DFT results

1. ilmenite magnesium titanate: LDA formation energy -3.31 eV per atom [lab value: formation enthalpy = -1570 kJ/mol (298 K, Kubaschewski's thermochemical tables)]
2. CsGeI₃ (cesium germanium iodide) (space group R3m): r²SCAN atomic volume 44.6 Å^3/atom [lab value: volume = 42.79 Å³/atom (293 K, diffraction)]
3. huanzalaite (magnesium tungstate): BEEF-vdW, with its ensemble's spread formation energy -2.46 eV per atom [lab value: formation enthalpy = -345.2 kcal/mol (298 K)]
4. chalcopyrite zinc silicon arsenide: PBEsol formation energy -0.17 eV per atom [lab value: formation enthalpy = -92.9 kJ/mol]
5. inverse Heusler Fe₂CoGa: r²SCAN Fe spin magnetic moment ms 2.79 μ_B, Co spin magnetic moment ms 1.54 μ_B
6. cesium silver bismuth chloride double perovskite (space group Fm3̄m), r2SCAN+rVV10 optimized structure: HISS calculated band-gap energy 3.22 eV [lab value: band gap = 2.77 eV (double perovskite)]
7. hexagonal close-packed magnesium: PBE+D3 elastic modulus C33 74.9 GPa, elastic modulus C44 21.2 GPa, elastic modulus C66 19.3 GPa [lab value: C33 = 58.7 GPa (hexagonal, single crystal), C44 = 17 GPa (single crystal), C66 = 16.8 GPa (hcp, single crystal)]
8. orthorhombic europium(III) fluoride: BEEF-vdW a 6.468 Å, b-axis lattice constant 7.138 Å, c 5.002 Å [lab value: a = 6.616, b = 7.013, c = 4.392 Å (diffraction, on the paper's own axes)]
9. ZrSiS (zirconium silicon sulfide) (space group P4/nmm): r²SCAN+D3 longitudinal sound speed cl 7.40 km/s, shear wave velocity 4.48 km/s, θ_Debye 572 K
10. A15 trimolybdenum silicide (space group Pm3̄n): RPBE formation energy -0.31 eV per atom [lab value: formation enthalpy = -125.2 kJ/mol (298 K, combustion calorimetry)]
11. NaCl-type sodium bromide, r2SCAN+rVV10 optimized structure: DD-RSH-CAM with spin-orbit coupling calculated band-gap energy 7.30 eV [lab value: band gap = 7.4 eV]
12. bcc molybdenum: optB86b-vdW elastic modulus C33 476 GPa, elastic modulus C44 104 GPa, elastic modulus C66 104 GPa [lab value: C44 = 110 GPa (bcc, single crystal, 298 K)]
13. cubic SrF2 (space group Fm-3m): revPBE (remark: without LO-TO splitting) top zone-centre optical mode 258 cm^-1 [lab value: highest zone-centre phonon = 383 cm⁻¹ (fluorite, 300 K)]
14. NaNO2 (space group Imm2): r²SCAN+rVV10 calculated band-gap energy 2.81 eV [lab value: optical gap = 3.14 eV (293 K)]
15. rock-salt thorium mononitride (space group Fm3̄m): HSE06 atomic volume 17.0 Å^3/atom [lab value: volume = 17.01 Å³/atom (diffraction)]
16. RhSb3 (space group Im-3): OFR2 elastic modulus C33 198 GPa, elastic modulus C44 51.3 GPa, elastic modulus C66 51.3 GPa